First-principles data

Calculations on Hf2TiSi2 (C2/m) with M11-L yield a density of states N(E) averaged over approximately EF ± 0.4 eV of 0.593 states/eV per atom.
Calculations on Sn2MnTe4 (C2/m) with TM yield a net magnetization of 0.53 μ_B/atom.
Calculations on Ni_Ir^{×} in HfIrRhNi (Pmmm) (32-atom supercell) with r2SCAN meta-GGA yield a density of states N(E) averaged over approximately EF ± 0.4 eV of 0.810 states/eV per atom.
With DFT-LDA, we obtain for Te_Br in CuH6N2Br (C2/c) (doped with 16.7% tellurium) a total spin moment per cell of 0.995 μB and a maximum site-projected spin moment of 0.203 μB.
With GGA-PBEsol, we obtain for BaZnBiSb (I4/mmm) an elastic stiffness constant C33 of 47.70 GPa, an elastic stiffness constant C44 of 22.81 GPa, a Hill-averaged Poisson ratio of 0.256, an aggregate compressional wave velocity VP of 3.091 km s⁻¹, a transverse elastic wave velocity in the polycrystal of 1.770 km s⁻¹ and a θD from the mean sound velocity of 188.8 K.
Calculations on HfTi2Ge2 (100) (P4/mbm) (10.4-Å-thick slab) with optPBE-vdW yield a density of states N(E) averaged over approximately EF ± 0.2 eV of 1.046 states/eV per atom.
Calculations on a neutral Sn vacancy (site 1 of 3) in Sn3Si5Ge8 (R3m) (48-atom cell) with BEEF-vdW yield a density of states N(E) averaged over approximately EF ± 0.4 eV of 0.156 states/eV per atom.
With r2SCAN+SOC, we obtain for Zr2V3Pt (P63/mmc) a density of states N(E) averaged over approximately EF ± 0.4 eV of 0.913 states/eV per atom.
With r2SCAN meta-GGA, we obtain for Cd_Pb^{×} in PbCdSnS3 (P3m1) (24-atom supercell, elemental reference states) a ΔEf of 0.01 eV.
Calculations on Zr4FeGa (110) (P4/mcc) (9.1-Å-thick slab) with r2SCAN+rVV10 yield a γ_surf of 1.76 J m⁻².
With optPBE-vdW, we obtain for Ge_Si (site 2 of 3) in CoSi4 (P3121) (on 1 of 24 sublattice sites) a density of states N(E) averaged over approximately EF ± 0.4 eV of 0.228 states/eV per atom.
With r2SCAN meta-GGA, we obtain for Mg_Si in full-Heusler MnCo2Si (on 1 of 8 sublattice sites) a density of states N(E) averaged over approximately EF ± 0.4 eV of 0.352 states/eV per atom, a spin polarisation in the vicinity of the Fermi level of 74.56 %, a total spin moment per cell of 38.01 μB and a maximum site-projected spin moment of 3.160 μB.
With optB88-vdW, we obtain for ZrPd2Al5 (100) (I4/mmm) (6.1-Å-thick slab) an electron work function of 4.38 eV.
With r2SCAN meta-GGA, we obtain for Cu_Si in indium disilicate (C2/m) (on 1 of 6 sublattice sites) a unit cell dimension a of 6.617 Å, a cell length b of 8.693 Å, a unit-cell parameter c of 4.759 Å, an average of the 4 shortest interatomic distances from the doping site of 1.801 Å and a relative change in volume per atom of 1.371 %.
With GGA-PBEsol, we obtain for gallium tantalate (100) (C2/m) (6.0-Å-thick slab) a theoretical band gap of 1.45 eV. In the lab, bulk GaTaO4 (P2/c) shows a band gap of 4.61 eV (powder, diffuse reflectance).
With r2SCAN meta-GGA, we obtain for Sb_Cr in CrMnPd6 (P4/mmm) (on 1 of 4 sublattice sites) a density of states N(E) averaged over approximately EF ± 0.4 eV of 0.965 states/eV per atom, a spin polarisation in the vicinity of the Fermi level of 17.68 %, a total spin moment per cell of 29.78 μB and a maximum site-projected spin moment of 4.320 μB.